ordered Cd₀.₅Zn₀.₅Cl₂ (space group C2/m) was studied in HSE06@PBE, where its calculated band gap equals 5.0 eV.

HfTiN (space group Cmmm) (-2% [010] uniaxial strain) was studied in LDA, where its calculated band gap equals 0.0 eV.

Within PBE0, K5AuO2I2 (space group Pbam) is found to have a calculated band gap of 4.2 eV.

As measured, unstrained ZrSe2 (1T, P-3m1) has a band gap of 1.2 eV. 1T-ZrSe2 (space group P-3m1) (on the lattice of SnSe2) was studied in PBE+D3(BJ), where its calculated band gap equals 0.2 eV.